Simulation summary

PW91 predicts that cubic Ba2ZrMoO6 (Fm-3m) (-3.6% strain applied along the [111] axis) (remark: doubtful) has a maximum atom-resolved spin moment of 0.418 Bohr magnetons.

PBEsol predicts that tetragonal ordered Sn0.5Ge0.5Te (P4/mmm) (+2% isotropic strain within the (100) plane) (remark: without LO-TO splitting) has a highest optical phonon frequency at Γ of 96 cm⁻¹.

LDA gives Ta4PtAl11 (C222) a DOS near EF (about ±0.4 eV) of 0.353 states/eV per atom.

PBEsol predicts that C14 TaMn2 (remark: doubtful) has a maximum atom-resolved spin moment of 0.210 Bohr magnetons.

revPBE+SOC gives a nanosheet of GeS (-1.5% uniaxial strain along the shortest lattice vector) a conduction band minimum below the vacuum level of 3.29 eV.

PBE+U gives trigonal Hg3V5O14 (P31m) a magnetic moment of 0.02 μB per atom.

LDA predicts that monoclinic TaSbO5 (Pm) (remark: without LO-TO splitting) has a highest optical phonon frequency at Γ of 904 cm⁻¹.

PBEsol gives trigonal ordered Hg0.5Zn0.5S (P3m1) ((11-20) plane strained biaxially by +2%, remaining dimensions unchanged) (remark: doubtful: the gap is so narrow that the bands may be inverted) a harmonic mean of the directional hole effective masses of 0.123 m_0.

PET-OMAD-S+D3(BJ) (machine-learned potential) predicts that 1T-SnSe2 (remark: without LO-TO splitting) has a highest optical phonon frequency at Γ of 232 cm⁻¹.

PBEsol+U predicts that tetragonal Pb2SnTiO6 (P4mm) has a theoretical band gap of 0.92 eV.

PBE predicts that alpha-Ga4GeO8 (under 12 GPa pressure) has a volume per atom of 10.4 A^3/atom. As measured, Ga4GeO8 (C2/m) at ambient pressure has a volume of 10.84 Å³/atom (diffraction).

PET-OMat-S (machine-learned potential) predicts that monoclinic GaAl2N3 (Cm) (Cm ordering, 50% unlike pairs) has a heat of formation of -1.15 eV atom⁻¹.